compound  space group  system  theory  remark  result  experiment
chalcopyrite copper gallium telluride  -  (110) surface, 8.5 Å thin film  DFT-PBEsol  -  ionization energy 4.76 eV  -
In2BP2As  I-4m2  neutral As-on-B antisite, 30-atom cell, from the pure elements  MACE-MPA-0 (machine-learned potential)  -  defect formation enthalpy ΔH_f -1.08 eV  -
TiSnS3Se  P3m1, trigonal  neutral selenium on the titanium site, pure-element reservoirs, 24-atom supercell  PET-OMat-S+D3(BJ) (machine-learned potential)  -  defect formation enthalpy ΔH_f 4.45 eV  -
GaAlAs2  Pmn21  (110) surface, 3.6 Å film  PBE+SOC  -  electron affinity (EA) 4.70 eV  -
Hf4Te7S  -  atomically thin sheet  DFT-r2SCAN  doubtful: the cell and its end members may not have kept one structure  mixing enthalpy ΔH_mix with respect to HfS2 and HfTe2 in the same 2D structure 4.211 meV atom⁻¹  -
LaMn2Li3  P6/mmm, hexagonal  lutetium replacing lanthanum, substitution level 1/6  vdW-DF-C09  -  electronic density of states near the Fermi level (within about 0.4 eV) 0.841 states/eV per atom; total spin moment per cell 0.015 μB; highest spin moment of any atom 3.420 μB  -
Fe4Co  C2/m, monoclinic  (100) surface, 3.5 Å thin film  DFT-PBEsol  doubtful  ⟨d_NN⟩ 2.260 Å; geometric slab thickness excluding atomic radii 2.481 Å; minimum interatomic distance 2.238 Å  -
InN (indium(III) nitride)  F-43m, cubic  (110) surface, 7.1 Å thin film  revPBE+D3(BJ)  -  electron affinity (EA) 4.43 eV  InN (P63mc): electron affinity 5.7 eV
Mg5ZnO6  Amm2, orthorhombic  neutral vacant zinc site, pure-element reservoirs, 48-atom supercell  DFT-r2SCAN  doubtful: it includes the strain energy of another functional's geometry  defect formation enthalpy ΔH_f 5.35 eV  -
beta-tungsten diphosphide  -  -  SevenNet-0 (machine-learned potential)  -  atomic volume 15.0 A^3/atom  volume 14.64 Å³/atom (diffraction)
WSSe  Imm2, orthorhombic  -  DFT-PBE  -  calculated band gap 0.87 eV  WSSe (P3m1): optical gap 1.84 eV (film, 1 layer, photoluminescence band centre)
Cd8S4Se3Te  Pm, monoclinic  neutral tellurium on the cadmium site (site 3 of 8), 32 atoms per supercell  DFT-PBE  -  mean radial shift ⟨Δr⟩ of the defect's first neighbours (negative if inward) 0.132 Å; maximum atomic displacement in the host lattice 0.307 Å  -
WMoAl10  P312  -  WC  -  electronic density of states near the Fermi level (within about 0.4 eV) 0.197 states/eV per atom  -
PbO (lead monoxide)  P4/nmm, tetragonal  atomically thin sheet, 3 ML  rVV10  -  cleavage energy 0.46 J/m²  -
Sb2Se3 (antimony triselenide)  Pnma, orthorhombic  atomically thin sheet, 2 ML  PBEsol+D3  -  ionization energy 4.87 eV  Sb2Se3 (orthorhombic, Pbnm setting, Pnma): ionisation energy 5.13 eV ((100) face, XPS valence band edge and secondary electron cut-off)
Fe3Sn  Fm-3m, cubic  (110) surface, 6.3 Å thin film  RPBE  -  magnetic moment 1.84 Bohr magnetons per atom  -